Computed values

RuCo (Cm), -4.5% uniaxial strain along [001] by PET-OMat-S (machine-learned potential) → V/N 12.0 Å³ per atom
PtCu2 (Pnnm), on the lattice of PtGe2 by DFT (PBE) → density of states N(E) averaged over approximately EF ± 0.4 eV 0.655 states/eV per atom
Sb4Se5S, sheet, +0.8% uniaxial strain in its plane, at right angles to a shortest lattice vector by PBE0@PBE → calculated min. direct gap 2.284 eV
CoPd (R-3m) by DFT (PBE) → magnetization M 1.07 μB/atom [observed: CoPd (alloy, Fm-3m): saturation moment per atom 1.165 μB (magnetic induction)]
KBaI3 (Pnma) by PET-OMat-S+D3(BJ) (machine-learned potential) → modulus of rigidity (Hill average) 4.25 GPa, VRH Young's modulus 11.34 GPa, energy per atom referenced to the P4/mbm structure -82.01 meV per atom, Hill-averaged Poisson ratio 0.335, longitudinal wave speed cL in a polycrystal 2.098 km/s, transverse elastic wave velocity in the polycrystal 1.044 km/s
Cu2GaScO4 (P-3m1) by SevenNet-0 (machine-learned potential) → modulus of rigidity (Hill average) 37.61 GPa, VRH Young's modulus 103.3 GPa, second-order elastic constant C11 178.6 GPa, second-order elastic constant C12 82.14 GPa, second-order elastic constant C13 97.83 GPa, second-order elastic constant C33 393.4 GPa
In3P2Sb (Imm2) by PBE+D3(BJ) (remark: without LO-TO splitting) → highest phonon wavenumber at q = 0 (without LO–TO splitting) 317 cm⁻¹ [observed: In3P2Sb (alloy, F-43m): highest zone-centre phonon 295 cm⁻¹ (film, room-temperature Raman scattering)]
Zr3SiO8 (Amm2) by DFT (PBEsol) → calculated bandgap energy 3.42 eV